SevenNet-l3i5+D3(BJ) (machine-learned potential) predicts that In2PAs [P-4m2] has a V/N of 27.1 Å3/atom. DFT (PBE) gives GaPSe$_4$ [No. 82] a V/N of 27.9 Å3/atom. SevenNet-0 (machine-learned potential) gives Fe2CuNi5 [Pmmm] a V/N of 11.2 Å3/atom. PET-OMAD-S+D3(BJ) (machine-learned potential) gives Al$_2$TeSe [No. 160] a V/N of 26.0 Å3/atom. SevenNet-l3i5+D3(BJ) (machine-learned potential) gives MoWS$_2$Se$_2$ [No. 187] a V/N of 18.5 Å3/atom. SevenNet-l3i5 (machine-learned potential) predicts that Ni$_2$Co$_2$RuSi$_{10}$ [No. 166] (+1% isotropic strain within the (0001) plane) has a V/N of 13.5 Å3/atom. DFT (PBE) predicts that Fe5Pt3 [Im-3m] has a V/N of 13.8 Å3/atom. DFT (PBE) gives SnCdO$_2$ [No. 11] (pressurized to 2 GPa) a V/N of 17.3 Å3/atom. DFT (PBEsol) predicts that NaTl-type ZnLi [No. 227] has a V/N of 13.8 Å3/atom. Experiment gives it a volume of 15.14 Å³/atom (diffraction). MACE-MPA-0 (machine-learned potential) predicts that Cu$_3$Sr$_2$O$_4$I$_2$ [No. 139] has a V/N of 20.3 Å3/atom. DFT (r2SCAN) predicts that Mo$_2$W$_5$ [No. 69] (uniaxial strain ε = +1.2% along [010]) has a V/N of 15.9 Å3/atom. LAK gives Hf$_2$GeSiO$_8$ [No. 12] a V/N of 10.7 Å3/atom. DFT (r2SCAN) predicts that WRuO$_5$ [No. 38] has a V/N of 12.9 Å3/atom. SevenNet-0 (machine-learned potential) gives NbGeSb [No. 129] a V/N of 19.5 Å3/atom. SevenNet-0+D3(BJ) (machine-learned potential) gives ZrSi$_2$O$_6$ [No. 21] (pressurized to 4 GPa) a V/N of 16.7 Å3/atom. DFT (r2SCAN) gives Al$_2$GaScSb$_4$ [No. 123] a V/N of 24.3 Å3/atom. DFT (PBE) gives Au$_3$Se$_2$ [No. 99] a V/N of 22.0 Å3/atom. DFT (LDA) gives KAgBrI [R3m] (at 1 GPa) a V/N of 28.4 Å3/atom. DFT (PBE) gives Ni$_{13}$La$_3$B$_2$ [No. 191] a V/N of 13.5 Å3/atom. PET-OMat-S (machine-learned potential) gives GaIn$_3$As$_2$Sb$_2$ [No. 8] a V/N of 31.4 Å3/atom. DFT (LDA) predicts that Zn$_2$SSe [No. 156] has a V/N of 20.2 Å3/atom. DFT (PBE) predicts that AlRuNbTi [No. 216] (pressurized to 10 GPa) has a V/N of 15.1 Å3/atom. DFT (PBEsol) gives fcc palladium a V/N of 14.6 Å3/atom. In experiments on Pd (Fm-3m), the volume is 14.75 Å³/atom (diffraction). PET-MAD-S 1.6 (machine-learned potential) predicts that PtZrGe [No. 216] has a V/N of 19.6 Å3/atom. In the lab, PtZrGe (Pnma) shows a volume of 16.91 Å³/atom (295 K, diffraction).